Computed values

According to PBE, Ba2SnTiO6 (Fm-3m) (-2% biaxial strain in the (001) plane) has a crystal density of 6.645 g/cm^3, an average nearest-neighbour interatomic distance of 2.158 Å, a minimum distance from O to its nearest neighbors of 1.955 Å, a maximum distance from O to its first-shell neighbors of 2.129 Å and a strain along the (001) plane normal of 1.496 %. When TiO2 (rutile, P42/mnm) is measured, the highest zone-centre phonon is 826 cm⁻¹ (B2g, highest Raman-active mode). At the PET-OMAD-S (machine-learned potential) level, TiO$_{2}$ (P4$_{2}$/nmc, no. 137) (remark: without LO-TO splitting) shows a maximum zone-center phonon frequency (no LO-TO splitting) of 651 cm-1. According to PBEsol, LiAgCuSe$_{2}$ (C2/m, no. 12) has an average DOS within approximately ±0.2 eV of the Fermi level of 0.310 states/eV per atom. At the PBEsol level, PtAl (R$\bar{3}$m, no. 166) shows an average DOS within approximately ±0.2 eV of the Fermi level of 0.265 states/eV per atom and an average v$_{F}$ of 9.828 10⁵ m/s. In experiments on BN (F-43m), the bulk modulus is 395 GPa (zinc blende, single crystal, 295 K, x-ray diffraction in diamond anvil cell). At the LDA level, c-BN shows a bulk modulus K of 394 GPa. At the MACE-MPA-0 (machine-learned potential) level, Sr3Zr2O7 (I4/mmm) shows a formation energy of -3.3 eV/atom. According to PBE, Al$_{3}$As$_{2}$P (P3m1, no. 156) has a crystal density of 3.204 g/cm^3, an average nearest-neighbour interatomic distance of 2.431 Å, a cell parameter a of 3.999 Å, a c-axis lattice parameter of 9.798 Å and a mean P-site bond distance (CN = 4) of 2.416 Å. According to PBEsol, Zn7HgSe6Te2 (Amm2) (on the lattice of Cd7HgSe6Te2) has an average nearest-neighbour interatomic distance of 2.630 Å and a mean Zn-site bond distance (CN = 4) of 2.664 Å. According to PBEsol, Y$_{2}$Re$_{4}$SiGeC$_{2}$ (Amm2, no. 38) ((001) in-plane biaxial strain of -1.2%) (remark: doubtful: the average over energy may be far from the value at the Fermi level itself, and can even change the other way) has an average DOS within approximately ±0.2 eV of the Fermi level of 0.498 states/eV per atom. According to PET-MAD-S 1.6+D3(BJ) (machine-learned potential), ordered MoS$_{1.5}$Se$_{0.5}$ (P3m1, no. 156) (uniaxial [11$\bar{2}$0] strain of +2.4%) has an atomic volume of 19 A^3/atom. At the PET-MAD-S 1.6+D3(BJ) (machine-learned potential) level, B$_{4}$NP$_{3}$ (Pmm2, no. 25) (remark: without LO-TO splitting) shows a maximum zone-center phonon frequency (no LO-TO splitting) of 931 cm-1. According to MACE-MPA-0+D3(BJ) (machine-learned potential), BiSb3SeTe5 (Cm) (remark: without LO-TO splitting) has a maximum zone-center phonon frequency (no LO-TO splitting) of 173 cm-1. According to PET-OMat-S (machine-learned potential), SnGe$_{3}$Si$_{2}$N$_{8}$ (Imm2, no. 44) ((001) biaxial strain, ε$_{∥}$ = +2%, ε$_{⊥}$ = 0) has a ΔE vs. the undeformed cell of 12.15 meV/atom and a mean in-plane stress (negative in compression) of 8.991 GPa. At the PBEsol level, LaIn$_{3}$ (Pm$\bar{3}$m, no. 221) shows an average DOS within approximately ±0.2 eV of the Fermi level of 0.527 states/eV per atom, a G$_{VRH}$ of 32.96 GPa, a Young's modulus (Voigt–Reuss–Hill average) of 83.27 GPa, a c$_{11}$ of 97.56 GPa, a c$_{12}$ of 39.06 GPa and a c$_{44}$ of 35.70 GPa. According to TPSS, Mg$_{2}$Sc (P6$_{3}$/mmc, no. 194) has an average DOS within approximately ±0.2 eV of the Fermi level of 1.086 states/eV per atom. At the MACE-MPA-0 (machine-learned potential) level, In$_{2}$NAs (Pmn2$_{1}$, no. 31) (remark: without LO-TO splitting) shows a maximum zone-center phonon frequency (no LO-TO splitting) of 463 cm-1. As measured, NdAlO3 (perovskite, R-3c) has a formation enthalpy of -3.7189 eV/atom (298 K). According to PBEsol, cubic perovskite NdAlO$_{3}$ (Pm$\bar{3}$m, no. 221) (remark: not the ground state) has a formation energy of -3.3 eV/atom. According to HSE06, a 2D sheet of ordered W$_{0.5}$Mo$_{0.5}$O$_{3}$ (remark: doubtful) has an ionization potential (IP) of 9.7 eV. According to PBE, B$_{3}$N$_{2}$P (Imm2, no. 44) has a theoretical band gap E$_{g}$ of 0.8 eV. At the optB88-vdW level, 2H-WTe$_{2}$ (remark: without LO-TO splitting) shows a maximum zone-center phonon frequency (no LO-TO splitting) of 227 cm-1. According to PBEsol, IrAuGe$_{2}$ (Pmn2$_{1}$, no. 31) has a theoretical band gap E$_{g}$ of 0.0 eV. At the PET-OMAD-S (machine-learned potential) level, InGa$_{5}$Sc$_{2}$N$_{8}$ (P$\bar{4}$2m, no. 111) (uniaxial [001] strain of +2%) shows an atomic volume of 13 A^3/atom. In experiments on Si3N4 (amorphous), the electron mass is 0.5 m_e (film, approximate value). According to PBEsol, alpha-Si$_{3}$N$_{4}$ ((0001) in-plane biaxial strain of +1%) has an electron effective mass m* of 0.71 m₀. At the PET-OMat-S (machine-learned potential) level, rhombohedral NiCoC2O6 (R-3) (biaxially strained by -1.6% in the (10-10) plane) shows an atomic volume of 9 A^3/atom.